GGA-PBE gives Al2Ru3Ta (space group P4/mmm) an out-of-plane (c-axis) ρλ product of 13.80 10⁻¹⁶ Ω m². SevenNet-0 (machine-learned potential) gives AsGa2In3P4 (space group R3m) (+0.75% uniaxial strain parallel to [0001]) a mean atomic volume of 25 Å3/atom. PET-OMat-S (machine-learned potential) gives Ag2Au3In3Pd4 (space group P-3m1) (under 6 GPa pressure) a mean atomic volume of 17 Å3/atom. MACE-MPA-0 (machine-learned potential) predicts that Mn6N2PtRu (space group P4/mmm) has a lowest optical phonon frequency at Γ (imaginary shown as negative) of 89.53 cm⁻¹. GGA-PBE gives Al12As9SbP2 (space group Pm) a mean atomic volume of 24 Å3/atom. In the lab, BaZrO3 (Pm-3m) shows a highest zone-centre phonon of 516 cm⁻¹ (cubic perovskite, single crystal, infrared reflectivity with Kramers-Kronig analysis). GGA-PBEsol predicts that cubic BaZrO3 (space group Pm-3m) (started as R3m) (remark: without LO-TO splitting) has a highest optical phonon frequency at Γ of 502 cm⁻¹. PET-OMat-S (machine-learned potential) gives defect chalcopyrite Ga2HgSe4 a polycrystalline shear modulus in the Voigt-Reuss-Hill approximation of 18.42 GPa, an aggregate Young's modulus Y (VRH) of 46.18 GPa, an elastic stiffness c11 of 46.27 GPa, an elastic stiffness c12 of 20.92 GPa, an elastic stiffness c13 of 24.97 GPa and an elastic stiffness c33 of 47.09 GPa. GGA-PBE predicts that ordered Sc0.5Al0.5N (space group P3m1) (+2.4% uniaxial strain parallel to [11-20]) has a lowest optical phonon frequency at Γ (imaginary shown as negative) of 206.8 cm⁻¹ and an ε∞ (isotropic average) of 5.906. r²SCAN+D3(BJ) gives CdSn5O6 (space group P4mm) a mean atomic volume of 17 Å3/atom. LDA predicts that Ag2BiCu7Sn2 (space group P3m1) has a DOS within ~0.4 eV of EF of 0.251 states/eV per atom. GGA-PBE gives CGeSi2 (space group Cm) (+2% uniaxial strain parallel to [100]) a mean atomic volume of 15 Å3/atom. LDA predicts that 2H-Si0.5Ge0.5 (biaxially strained by +2% in the (0001) plane) has a mean atomic volume of 22 Å3/atom.